r²SCAN gives the (010) surface plane of Ca2PF (space group Pmmn) (10.6 Å film) a VBM depth below vacuum of 2.20 eV. HSE06 gives a Ti substitutional on Bi (Ti_Bi) in LaBiAl2O6 (space group Imm2) (1 in 4) a calculated widest gap in the density of states around EF of 3.084 eV, a calculated gap between the highest occupied and lowest unoccupied levels of 3.084 eV, a total magnetic moment per cell of 1 μ_B and a largest on-site spin moment of 0.757 μ_B. optPBE-vdW predicts that neutral H in an interstitial position (H_i) in Mn6Ga5 (space group P63/mmc) (44-atom cell, Ga-rich) (remark: doubtful: it includes the strain energy of another functional's geometry) has a formation energy E_f of 0.29 eV. HSE06 gives V5Al (space group C2/m) a D(E) averaged from about 0.4 eV below to about 0.4 eV above EF of 0.608 states/eV per atom. rev-vdW-DF2 predicts that neutral interstitial Y (Y_i) in Y6Au5Sn (space group Cmmm) (36-atom cell, from the pure elements) (remark: doubtful: it includes the strain energy of another functional's geometry) has a formation energy E_f of 2.58 eV. r²SCAN gives HfZrAg (space group P4/nmm) a D(E) averaged from about 0.2 eV below to about 0.2 eV above EF of 0.948 states/eV per atom. PBEsol predicts that In3AlGa2As3Sb3 (space group P31m) has a K0 of 54 GPa. TPSS gives a neutral Se vacancy (site 3 of 4) in HgZn3Se4 (space group P3m1) (32-atom cell) a calculated widest gap in the density of states around EF of 0.831 eV and a calculated gap between the highest occupied and lowest unoccupied levels of 0.831 eV. PBEsol predicts that LaScCo2GeSi (space group Imm2) has a K0 of 67 GPa. r²SCAN gives the (11-20) surface plane of CaY2Te3 (space group P-3m1) (10.9 Å film) a work function Φ of 2.78 eV. DD-RSH-CAM predicts that a Ti substitutional on Lu (Ti_Lu) in orthorhombic lanthanum lutetium oxide (1 in 8) (remark: doubtful) has a calculated widest gap in the density of states around EF of 5.084 eV. When LaLuO3 (Pnma) is measured, the optical gap is 5.6 eV (at an unstated temperature, on a single crystal). SOGGA predicts that the (100) surface plane of BaAu2BiSb (space group P4/nmm) (7.4 Å film) has a work function Φ of 3.90 eV. r2SCAN+D3(BJ) gives a two-dimensional structure of ordered Sr0.5Ca0.5I2 (space group P2/m) (2 layers) a cleavage energy Ecl of 0.16 J/m². PBEsol predicts that MnCo3Se4 (space group P-43m) has a lattice constant a of 5.192 Å. mBEEF predicts that the (11-20) surface plane of CaAuP (space group P63/mmc) (4.2 Å film) has an E_vac − E_CBM of 3.37 eV. PBEsol predicts that Bi substituting for Te in SrLaAgSTe2 (space group Cmcm) (1 in 12) (remark: doubtful) has a total magnetic moment per cell of 0.221 μ_B and a largest on-site spin moment of 0.050 μ_B. r2SCAN+rVV10 gives the (010) surface plane of double perovskite Ca2FeOsO6 (8.3 Å film) a work function Φ of 4.95 eV. r²SCAN predicts that the (100) surface of CePdAl3 (space group I4mm) (10.6 Å film) has a surface energy of 1.49 J/m². PBEsol predicts that the (100) surface plane of Sr2GaSbP (space group P21/m) (7.0 Å film) has a surface energy of 0.34 J/m². SevenNet-l3i5 (machine-learned potential) predicts that the (100) surface plane of Sr2TiO3F2 (space group P4/nmm) (3.8 Å film) has a surface energy of 0.44 J/m². r²SCAN predicts that Bi substituting for Si in Y5Si3 (space group P63/mcm) (1 in 12) has a D(E) averaged from about 0.4 eV below to about 0.4 eV above EF of 0.574 states/eV per atom. LDA gives P substituting for Se (site 3 of 4) in Cd3HgSe4 (space group Pm) (25% P) a calculated gap between the highest occupied and lowest unoccupied levels of 0.000 eV. PBEsol gives neutral interstitial Cr (Cr_i) in CrPd5P (space group P4/mmm) (28-atom cell) a largest displacement of a host atom of 0.099 Å. SevenNet-l3i5 (machine-learned potential) predicts that a neutral missing Ta atom (V_Ta) (site 4 of 5) in Ta7Mo (space group Pmmm) (32-atom cell, Mo-rich) has a formation energy E_f of 2.74 eV. DD-r2SCANH gives neutral antisite Te on the I sublattice (Te_I) in BiTeO3I (space group P21/c) (24-atom cell) (remark: doubtful) a calculated widest gap in the density of states around EF of 1.984 eV. r2SCAN+D3(BJ)-ATM predicts that a Br substitutional on S (Br_S) (site 7 of 7) in Mo3VS7Te (space group Pm) (1 in 14) has a D(E) averaged from about 0.4 eV below to about 0.4 eV above EF of 0.224 states/eV per atom. LDA gives Cs2AgCoI2Cl4 (space group C2/m) (remark: doubtful: it includes the strain energy of another functional's geometry) a heat of formation of -1.19 eV atom⁻¹. r²SCAN predicts that the (100) surface plane of ordered In0.5Al0.5S (space group I4/mcm) (7.8 Å film) has a calculated energy gap of 0.17 eV. CAM-B3LYP predicts that neutral antisite Si on the Hf sublattice (Si_Hf) in HfSiC2 (space group Pmc21) (32-atom cell) has a calculated widest gap in the density of states around EF of 3.826 eV and a calculated gap between the highest occupied and lowest unoccupied levels of 3.826 eV. HSE06 gives the (110) surface plane of CaPtZn3 (space group Cmcm) (15.4 Å film) a D(E) averaged from about 0.2 eV below to about 0.2 eV above EF of 0.307 states/eV per atom. r²SCAN gives a neutral Sc vacancy in Sc4TiAl3 (space group P4/mmm) (32-atom cell) a D(E) averaged from about 0.4 eV below to about 0.4 eV above EF of 0.596 states/eV per atom, a spin polarization near the Fermi level of 4.12 %, a total magnetic moment per cell of 12.52 μ_B and a largest on-site spin moment of 1.622 μ_B. PBEsol predicts that platinum ditelluride (space group Pnma) has a calculated energy gap of 0.00 eV. Experimentally, PtTe2 (1T monolayer, P-3m1) has a band gap of 0.51 eV (monolayer, film, scanning tunneling spectroscopy).